EAM (force field) gives Co9Pt2Pd in P4/mmm, no. 123 a polycrystalline shear modulus in the Voigt-Reuss-Hill approximation of 56.43 GPa, a Young's modulus E in the Hill approximation of 153.9 GPa, an elastic stiffness constant C11 of 226.5 GPa, an elastic stiffness constant C12 of 169.4 GPa, an elastic stiffness constant C13 of 169.6 GPa and an elastic stiffness constant C33 of 225.9 GPa.
PET-OMAD-S (machine-learned potential) predicts that Ga2Al2NP3 in Pm, no. 6 has a polycrystalline shear modulus in the Voigt-Reuss-Hill approximation of 48.61 GPa, a Young's modulus E in the Hill approximation of 124.0 GPa, a polycrystalline Poisson's ratio ν (Hill average) of 0.275, an empirical Vickers hardness estimate of 7.340 GPa, a longitudinal acoustic velocity (polycrystalline average) of 6.685 km/s and a transverse acoustic velocity v_T in polycrystalline form of 3.723 km/s.
PET-OMat-S (machine-learned potential) predicts that Hf3VO8 in Pmmm, no. 47 has a polycrystalline shear modulus in the Voigt-Reuss-Hill approximation of 107.6 GPa, a Young's modulus E in the Hill approximation of 283.4 GPa, a polycrystalline Poisson's ratio ν (Hill average) of 0.317, a longitudinal acoustic velocity (polycrystalline average) of 6.529 km/s, a transverse acoustic velocity v_T in polycrystalline form of 3.379 km/s and an elastic Debye temperature θ_D of 514.4 K.
PET-OMAD-S (machine-learned potential) predicts that Zn3SeTe2 in P3m1, no. 156 has a polycrystalline shear modulus in the Voigt-Reuss-Hill approximation of 24.75 GPa, a Young's modulus E in the Hill approximation of 64.24 GPa, an elastic stiffness constant C11 of 91.84 GPa, an elastic stiffness constant C12 of 35.93 GPa, an elastic stiffness constant C13 of 30.83 GPa and an elastic stiffness constant C33 of 98.15 GPa.
SevenNet-0 (machine-learned potential) predicts that InGa2YN4 in P-42m, no. 111 has a polycrystalline shear modulus in the Voigt-Reuss-Hill approximation of 47.14 GPa, a Young's modulus E in the Hill approximation of 125.5 GPa, an elastic stiffness constant C11 of 162.3 GPa, an elastic stiffness constant C12 of 101.9 GPa, an elastic stiffness constant C13 of 104.4 GPa and an elastic stiffness constant C33 of 169.3 GPa.
SevenNet-l3i5 (machine-learned potential) predicts that MnFeCo3Ni3 in P4mm, no. 99 has a polycrystalline shear modulus in the Voigt-Reuss-Hill approximation of 80.14 GPa, a Young's modulus E in the Hill approximation of 199.6 GPa, an elastic stiffness constant C11 of 182.9 GPa, an elastic stiffness constant C12 of 110.8 GPa, an elastic stiffness constant C13 of 102.5 GPa and an elastic stiffness constant C33 of 179.6 GPa.
PET-OMAD-S (machine-learned potential) gives ordered Sc0.75Ga0.25N in Pm-3m, no. 221 (fixed Sc3InN4 cell) a polycrystalline shear modulus in the Voigt-Reuss-Hill approximation of 124.1 GPa, a Young's modulus E in the Hill approximation of 294.4 GPa, an elastic stiffness constant C11 of 281.5 GPa, an elastic stiffness constant C12 of 93.54 GPa, an elastic stiffness constant C44 of 149.5 GPa and a polycrystalline Poisson's ratio ν (Hill average) of 0.186.
AM05 gives Zn3CdTe4 in P-43m a polycrystalline shear modulus in the Voigt-Reuss-Hill approximation of 20.65 GPa, a Young's modulus E in the Hill approximation of 53.70 GPa, an elastic stiffness constant C11 of 62.54 GPa, an elastic stiffness constant C12 of 35.93 GPa and an elastic stiffness constant C44 of 27.72 GPa.
PBEsol predicts that Ge3S2Se in P-3m1 has a polycrystalline shear modulus in the Voigt-Reuss-Hill approximation of 51.70 GPa, a Young's modulus E in the Hill approximation of 124.5 GPa, an elastic stiffness constant C11 of 135.1 GPa, an elastic stiffness constant C12 of 28.64 GPa, an elastic stiffness constant C13 of 47.19 GPa and an elastic stiffness constant C33 of 115.8 GPa.
PET-OMat-S (machine-learned potential) gives Co3Ni3Cd2N2 in P4mm a polycrystalline shear modulus in the Voigt-Reuss-Hill approximation of 74.83 GPa, a Young's modulus E in the Hill approximation of 197.6 GPa and a ΔE vs. Pmmm order of -3.967 meV atom⁻¹.
In the lab, Ge (Fd-3m) shows a shear modulus of 52 GPa (300 K, sqrt(C44(C11-C12)/2) from single-crystal constants), a Young's modulus of 138 GPa, a Knoop hardness of 750 kgf/mm² (25 g load, orientation-dependent) and a longitudinal speed of sound of 5.41 km/s. In the lab, Ge (diamond, Fd-3m) shows a Poisson's ratio of 0.26 (300 K). PBE predicts that ST12 Ge has a polycrystalline shear modulus in the Voigt-Reuss-Hill approximation of 42.46 GPa, a Young's modulus E in the Hill approximation of 100.2 GPa, a polycrystalline Poisson's ratio ν (Hill average) of 0.179, an empirical Vickers hardness estimate of 6.412 GPa and a longitudinal acoustic velocity (polycrystalline average) of 4.414 km/s.
MACE-MPA-0 (machine-learned potential) gives ordered Mg0.75Zn0.25Se in P4/mmm, no. 123 a polycrystalline shear modulus in the Voigt-Reuss-Hill approximation of 40.52 GPa, a Young's modulus E in the Hill approximation of 100.2 GPa, an elastic stiffness constant C11 of 121.2 GPa, an elastic stiffness constant C12 of 35.02 GPa, an elastic stiffness constant C13 of 36.83 GPa and an elastic stiffness constant C33 of 110.1 GPa.
rev-vdW-DF2 gives ordered RbGeCl1.5I1.5 in Pmmm, no. 47 a polycrystalline shear modulus in the Voigt-Reuss-Hill approximation of 11.94 GPa, a Young's modulus E in the Hill approximation of 30.53 GPa, a polycrystalline Poisson's ratio ν (Hill average) of 0.278, a longitudinal acoustic velocity (polycrystalline average) of 3.234 km/s, a transverse acoustic velocity v_T in polycrystalline form of 1.792 km/s and an elastic Debye temperature θ_D of 180.2 K.
In experiments on GaSb (F-43m), the shear modulus is 35.4 GPa (zincblende, isotropic polycrystal average), the Young's modulus is 85 GPa (polycrystal, 298 K), the C11 is 88.5 GPa (cubic, 298 K), the C12 is 41.43 GPa (zinc blende), the C44 is 43.22 GPa (zinc blende, single crystal, 296 K, ultrasound) and the Poisson's ratio is 0.248 (isotropic average of measured elastic constants). PBEsol predicts that GaSb-I has a polycrystalline shear modulus in the Voigt-Reuss-Hill approximation of 30.51 GPa, a Young's modulus E in the Hill approximation of 76.27 GPa, an elastic stiffness constant C11 of 79.95 GPa, an elastic stiffness constant C12 of 36.23 GPa, an elastic stiffness constant C44 of 38.14 GPa and a polycrystalline Poisson's ratio ν (Hill average) of 0.250.
PET-MAD-S 1.6 (machine-learned potential) gives omeiite (OsAs2) in Pnnm a polycrystalline shear modulus in the Voigt-Reuss-Hill approximation of 134.0 GPa, a Young's modulus E in the Hill approximation of 315.1 GPa, a polycrystalline Poisson's ratio ν (Hill average) of 0.176, a longitudinal acoustic velocity (polycrystalline average) of 5.585 km/s, a transverse acoustic velocity v_T in polycrystalline form of 3.502 km/s and an elastic Debye temperature θ_D of 444.5 K.
SevenNet-0+D3(BJ) (machine-learned potential) predicts that wurtzite MgTe in P6_3mc, no. 186 has a polycrystalline shear modulus in the Voigt-Reuss-Hill approximation of 8.66 GPa, a Young's modulus E in the Hill approximation of 23.99 GPa, an elastic stiffness constant C11 of 44.71 GPa, an elastic stiffness constant C12 of 29.70 GPa, an elastic stiffness constant C13 of 27.47 GPa and an elastic stiffness constant C33 of 57.81 GPa.
PET-OMAD-S (machine-learned potential) predicts that NbMoN2 in P-3m1 has a polycrystalline shear modulus in the Voigt-Reuss-Hill approximation of 143.9 GPa, a Young's modulus E in the Hill approximation of 375.2 GPa, an elastic stiffness constant C11 of 441.9 GPa, an elastic stiffness constant C12 of 227.4 GPa, an elastic stiffness constant C13 of 248.9 GPa and an elastic stiffness constant C33 of 565.4 GPa.
r2SCAN predicts that Sn5C3 in P-43m, no. 215 has a polycrystalline shear modulus in the Voigt-Reuss-Hill approximation of 42.27 GPa, a Young's modulus E in the Hill approximation of 109.7 GPa, an elastic stiffness constant C11 of 133.7 GPa, an elastic stiffness constant C12 of 68.53 GPa, an elastic stiffness constant C44 of 50.34 GPa and a polycrystalline Poisson's ratio ν (Hill average) of 0.297.
SevenNet-l3i5 (machine-learned potential) gives TiNbO4 in Pmn2_1, no. 31 a polycrystalline shear modulus in the Voigt-Reuss-Hill approximation of 80.95 GPa and a Young's modulus E in the Hill approximation of 214.6 GPa.
SevenNet-0 (machine-learned potential) gives In7PAs6 in R3m, no. 160 a polycrystalline shear modulus in the Voigt-Reuss-Hill approximation of 17.45 GPa, a Young's modulus E in the Hill approximation of 46.01 GPa, an elastic stiffness constant C11 of 67.67 GPa, an elastic stiffness constant C12 of 31.09 GPa, an elastic stiffness constant C13 of 28.86 GPa and an elastic stiffness constant C33 of 67.72 GPa.
GFN1-xTB (tight binding) predicts that Ti2VC3 in Immm has a polycrystalline shear modulus in the Voigt-Reuss-Hill approximation of 127.8 GPa, a Young's modulus E in the Hill approximation of 329.3 GPa, a polycrystalline Poisson's ratio ν (Hill average) of 0.288, a longitudinal acoustic velocity (polycrystalline average) of 8.847 km/s, a transverse acoustic velocity v_T in polycrystalline form of 4.827 km/s and an elastic Debye temperature θ_D of 764.4 K.
optB88-vdW gives cubic perovskite MgSnO3 a polycrystalline shear modulus in the Voigt-Reuss-Hill approximation of 73.25 GPa, a Young's modulus E in the Hill approximation of 187.6 GPa, an elastic stiffness constant C11 of 276.4 GPa, an elastic stiffness constant C12 of 75.61 GPa and an elastic stiffness constant C44 of 59.18 GPa.
SevenNet-l3i5 (machine-learned potential) gives Ti3Nb3Al2C4 in P-3m1, no. 164 a polycrystalline shear modulus in the Voigt-Reuss-Hill approximation of 87.44 GPa, a Young's modulus E in the Hill approximation of 225.2 GPa, an elastic stiffness constant C11 of 309.2 GPa, an elastic stiffness constant C12 of 118.1 GPa, an elastic stiffness constant C13 of 113.4 GPa and an elastic stiffness constant C33 of 285.1 GPa.
In experiments on unstrained GaAs (F-43m), the shear modulus is 46.6 GPa and the Young's modulus is 117 GPa. PBE gives GaAs in R-3m (on the lattice of GaP) a polycrystalline shear modulus in the Voigt-Reuss-Hill approximation of 36.92 GPa, a Young's modulus E in the Hill approximation of 98.71 GPa, an elastic stiffness constant C11 of 157.2 GPa, an elastic stiffness constant C12 of 73.62 GPa and an elastic stiffness constant C13 of 64.51 GPa.